{"compound": "ordered Hg0.2Zn0.8S0.2Te0.8", "space_group": "I-4, no. 82", "method": "PBEsol", "elastic modulus C13 [GPa]": 42.68, "elastic modulus C33 [GPa]": 72.64, "elastic modulus C44 [GPa]": 31.33, "polycrystalline Poisson's ratio ν (Hill average)": 0.307, "longitudinal sound velocity v_l (polycrystalline) [km s⁻¹]": 3.675, "isotropic aggregate V_S [km s⁻¹]": 1.938}
{"compound": "MgCd2Zn4O7", "space_group": "Cm, no. 8", "system": "+1% biaxial strain in (001), no Poisson relaxation", "method": "HSE06", "calculated direct band gap [eV]": 2.390, "strain energy per atom [meV atom⁻¹]": 2.410, "direction-averaged in-plane stress σ_ip (positive for tension) [GPa]": 3.513}
{"compound": "ordered TlSi0.25Ge0.75P", "space_group": "Cm, no. 8", "method": "PET-MAD-S 1.6 (machine-learned potential)", "lowest zone-center optical phonon frequency (negative if imaginary) [cm^-1]": 31.38}
{"compound": "Cd5ZnSe4Te2", "space_group": "P3m1, no. 156", "method": "PBEsol+D3", "calculated band gap [eV]": 0.0}
{"compound": "Al7P2AsSb4", "space_group": "R3m, no. 160", "method": "PBEsol", "remark": "doubtful", "c-axis lattice thermal conductivity at 300 K [W/m-K]": 17.58}
{"compound": "CaCuAl", "space_group": "P-62m", "method": "PBEsol", "remark": "without LO-TO splitting", "ω_max(Γ) [cm^-1]": 300}
{"compound": "ordered Ca2AsCl0.5Br0.5", "space_group": "P2/m, no. 10", "method": "SevenNet-l3i5 (machine-learned potential)", "remark": "without LO-TO splitting", "ω_max(Γ) [cm^-1]": 232}
{"compound": "beta-MgAgSb", "space_group": "P4/nmm, no. 129", "system": "+2.25% isotropic strain within the (100) plane", "measured": "unstrained MgAgSb (I-4c2): volume 22.27 Å³/atom (diffraction)", "method": "SCAN+rVV10", "average volume per atom [Å³ per atom]": 22}
{"compound": "Br2ICl", "space_group": "C2/m", "system": "+1.5% biaxial strain in the (001) plane", "method": "r2SCAN+D3(BJ)", "remark": "doubtful: it relaxed to a cell whose proportions differ from the given one's by over 8%; without LO-TO splitting", "ω_max(Γ) [cm^-1]": 262}
{"compound": "AgNi2InSb", "space_group": "P3m1", "method": "PBEsol", "formation energy from the elements [eV per atom]": -0.1}
{"compound": "Ag2HgSiS2Se2", "space_group": "Fmm2, no. 42", "method": "r2SCAN", "remark": "without LO-TO splitting", "ω_max(Γ) [cm^-1]": 480}
{"compound": "PtSi", "space_group": "P4/nmm, no. 129", "measured": "PtSi (B31, Pnma): band gap 0 eV (a metal, no gap)", "method": "HSEsol+SOC", "calculated band gap [eV]": 0.0}
{"compound": "WNi6Zn", "space_group": "P4/mmm", "system": "+2% biaxial strain in the (001) plane, other dimensions held", "method": "HSE06", "lowest zone-center optical phonon frequency (negative if imaginary) [cm^-1]": 118.3}
{"compound": "Te4As3PCl4", "space_group": "P3m1, no. 156", "method": "HISS+SOC", "remark": "doubtful: it includes the strain energy of another functional's geometry", "E_mix (ref. TeAsCl and TePCl, both P3m1) [meV atom⁻¹]": -6.685}
{"compound": "Pb2SnF8", "space_group": "C2/m, no. 12", "method": "SevenNet-0 (machine-learned potential)", "arithmetic mean of the Voigt and Reuss shear moduli [GPa]": 12.28, "E_VRH [GPa]": 33.29, "polycrystalline Poisson's ratio ν (Hill average)": 0.356, "longitudinal sound velocity v_l (polycrystalline) [km s⁻¹]": 3.046, "isotropic aggregate V_S [km s⁻¹]": 1.440, "θ_D from elastic constants [K]": 185.9}
{"compound": "KPN2", "space_group": "Fd-3m, no. 227", "system": "same cell size and shape as RbPN2", "method": "r2SCAN", "calculated direct band gap [eV]": 3.015}